DFT results

PET-OMat-S (machine-learned potential) gives cubic yttrium platinum antimonide in F-43m ((001) biaxial strain, ε = +2%) a cell volume per atom of 24.7 A^3/atom. Measurements on unstrained YPtSb (F-43m) find a volume of 23.05 Å³/atom (diffraction).
GGA-PBE gives trigonal GeSi₅ in P3m1 ((0001) biaxial strain, ε = -1%) a cell volume per atom of 20.7 A^3/atom.
vdW-DF-C09 predicts that monoclinic ruthenium tetroxide in C2/c (under 6 GPa pressure) has a cell volume per atom of 11.9 A^3/atom.
GGA-PBE predicts that tetragonal Bi₂GeS₂Te₂ in I-4m2 (under 2 GPa pressure) has a unit-cell parameter a of 5.939 Å, a cell parameter along the c axis of 10.94 Å, a crystal density of 6.974 g/cm^3, a mean distance to the closest neighbouring atom of 2.820 Å, a shortest Bi–X distance (X in the first shell) of 2.815 Å and a longest Bi–neighbour distance in the first coordination sphere of 3.149 Å.
SevenNet-l3i5 (machine-learned potential) gives beta-tantalum in P4₂/mnm a cell volume per atom of 18.7 A^3/atom. When Ta (P-421m) is measured, the volume is 18.34 Å³/atom (diffraction).
HSE06@PBE gives tetragonal thallium tetrafluoroaluminate in P4/mmm (-1.5% strain applied along the [001] axis) a calculated lowest direct bandgap of 5.482 eV.
MACE-MPA-0 (machine-learned potential) predicts that cubic GeRu in Pm-3m (same cell size and shape as RuSi) has a G_Hill of 141.7 GPa, a modulus of elasticity (Hill average) of 377.8 GPa, a c11 of 624.2 GPa, a c12 of 252.4 GPa, a c44 of 118.1 GPa and a Poisson's ratio (Voigt–Reuss–Hill average) of 0.333.
HSE06@PBE predicts that monoclinic As₄Cd₂KRbY₂ in Cm ((001) biaxial strain, ε = +3%) has a calculated bandgap energy of 1.20 eV.
PBE+D4 predicts that cubic copper(II) chloride in Fm-3m has a density of states N(E) averaged over approximately EF ± 0.2 eV of 1.572 states/eV per atom, an average Fermi velocity of 1.696 10⁵ m/s and a relative energy vs. the R-3m polymorph of 383.7 meV atom⁻¹.
r²SCAN predicts that cubic ordered Al₀.₂₅Ga₀.₇₅P in P-43m ((001) biaxial strain, ε = +1.2%) has a me* of 0.31 m0.
PBE+D3(BJ) gives rhombohedral Br₂N₂VY in R3m (under 1 GPa pressure) a calculated bandgap energy of 0.89 eV.
r²SCAN gives triclinic GeO₈Si₂Sn in P1 a cell volume per atom of 17.8 A^3/atom.
GGA-PBEsol predicts that orthorhombic Cd₃S₂Se₂Zn in Cmm2 (remark: doubtful) has a low-frequency dielectric constant of 10.6.
GGA-PBE predicts that a sheet of ZnSnS2 (remark: doubtful) has an IP of 6.04 eV.
GGA-PBEsol predicts that orthorhombic ordered Hf₀.₇₅Zr₀.₂₅O₂ in Pmm2 ((010) biaxial strain, ε = +1.5%) (remark: doubtful: the result may have an error that comes from the set-up or the analysis) has a me* of 0.98 m0.
MACE-MPA-0 (machine-learned potential) gives C40 vanadium disilicide a G_Hill of 148.8 GPa, a modulus of elasticity (Hill average) of 365.7 GPa, a relative energy vs. the P6222 polymorph of 0.00 meV atom⁻¹, a Poisson's ratio (Voigt–Reuss–Hill average) of 0.229, a polycrystalline longitudinal sound velocity of 9.492 km/s and a transverse elastic wave velocity in the polycrystal of 5.629 km/s. As measured, it has a shear modulus of 147.9 GPa (single crystal, Hill average of measured single-crystal elastic constants), a Young's modulus of 342.6 GPa (single crystal, Hill average of measured single-crystal elastic constants), a Poisson's ratio of 0.158 (single crystal, Hill average of measured single-crystal elastic constants), a longitudinal speed of sound of 8.757 km/s (ultrasonic) and a transverse speed of sound of 5.54 km/s (by ultrasonic measurement).